Crystal; Space group; System; Functional; Remark; Result; measured
O6 Se2 Si1; #14; -; PBE; -; calculated least direct gap 4.45 eV; -
Au3 Bi2 K3; #59; -; HSE06; -; calculated least direct gap 0.99 eV; -
Ni2 O6 Te1; #149; double counting: following, kelvin: 600; PBEsol+DMFT at 600 K; -; magnetic ions' share of the states at the poorer edge of the gap by DMFT, taken as 0 if there is no gap or a wide band sets it 2 %; -
COS; R3m; -; r²SCAN; -; volume 22.6 Å³ per atom; -
B4 F13 Na1; #1; -; HSE06; -; calculated least direct gap 10.56 eV; -
B4 Ho1 W1; #65; -; PBE; -; volume 10.6 Å³ per atom; -
Ba2 La1 Nb1 O6; #12; -; PBE; -; formation energy -3.02 eV per atom; -
Sb3 Sn1 Zr2; #11; -; r²SCAN; -; "density 7.65 g/cm³; energy above competing phases 8 meV/atom; cohesive energy 4.30 eV/atom; states at Fermi level 0.30 per eV per atom"; -
Ga1 Sb1 Te1 Zn1; #31; -; r²SCAN+rVV10; -; "density 5.63 g/cm³; energy above competing phases 24 meV/atom; cohesive energy 2.85 eV/atom"; -
Ca2 In1 Sc1 Se4; #65; -; r²SCAN+rVV10; -; net magnetic moment 0.00 μB per atom; -
B1 H2 Na1 O12 S3; #1; -; r²SCAN+rVV10; -; "density 2.46 g/cm³; energy above competing phases 19 meV/atom; cohesive energy 4.50 eV/atom"; -
Ge3 Pt2 Rh1 Ti3; #44; -; r²SCAN; -; formation energy -0.89 eV per atom; -
Ca3CdSn2; P-3m1; -; PBEsol; -; resistivity at 300 K of a square wire 8 nm wide 64.4 μΩ cm; -
Be5GeO4N2; P-4m2; -; a learned potential, on a structure that the potential relaxed and DFT didn't; -; "volume by a learned potential, on a structure that it relaxed and DFT didn't 7.61 Å³ per atom; formation energy by a learned potential, on a structure that it relaxed and DFT didn't -2.291 eV per atom; energy above rivals by a learned potential, on a structure that it relaxed and DFT didn't 67 meV per atom"; -
Ca1 In9 Ir2; #191; -; r²SCAN; -; net magnetic moment 0.00 μB per atom; -
Co1 Fe1 S4; #14; -; r²SCAN+rVV10; -; "largest atomic moment 1.07 μB; magnetisation 0.14 T; size of the spin polarisation at Fermi level 100 %; lead of parallel spins over the best other order 18 meV per magnetic atom"; -
Cl3 Rb1 Ti1; #187; -; r²SCAN+rVV10; -; bulk modulus 26 GPa; -
Al1 Be1 Y1; #194; -; r²SCAN; -; net magnetic moment 0.00 μB per atom; -
Ca1 Ni2 Pb1; #99; double counting: fixed, kelvin: 600; PBEsol+DMFT at 600 K with a fixed double counting; -; magnetic ions' share of the states at the poorer edge of the gap by DMFT, taken as 0 if there is no gap or a wide band sets it 0.0 %; -
NiMnSe3; P-3m1; -; r²SCAN+rVV10; the magnetic order is undecided; "largest atomic moment 3.81 μB; magnetisation 0.42 T; size of the spin polarisation at Fermi level 37 %; lead of parallel spins over the best other order 1 meV per magnetic atom"; -
CrB-type SrSi; -; -; PBE; -; net magnetic moment 0.00 μB per atom; -
Cs1 Ge1 Mn1 Te4; #23; -; PBE; -; formation energy -0.32 eV per atom; -
Al1 B2 Ti2; #187; -; PBE; -; net magnetic moment 0.00 μB per atom; -
CsYF4; Cmcm; -; HSE06; -; calculated least direct gap 8.38 eV; -
Te1 Y1; #194; -; r²SCAN; -; volume 29.7 Å³ per atom; Te1 Y1 (Fm-3m): volume = 28.57 Å³/atom (diffraction)
Be1 F4 Fe1; #63; -; r²SCAN+U; -; "largest atomic moment 3.43 μB; magnetisation 0.00 T; lead of parallel spins over the best other order -1 meV per magnetic atom"; -
NaB5C; P4/mmm; -; r²SCAN; -; volume 9.6 Å³ per atom; -
Mn1 O6 Se2; #14; -; HSE06; -; calculated least direct gap 3.57 eV; -
As1 Au1 Na2; #63; -; r²SCAN+rVV10; -; "density 6.01 g/cm³; energy above competing phases -76 meV/atom; cohesive energy 2.84 eV/atom"; -
Ac2MnVO6; R-3; -; r²SCAN+rVV10; -; volume 12.7 Å³ per atom; -
beta-LiAsSe2; -; -; rev-vdW-DF2; -; volume 21.6 Å³ per atom; volume = 21.74 Å³/atom (100 K, diffraction)
H3 O3 Tb1; #10; -; r²SCAN; -; formation energy -1.90 eV per atom; -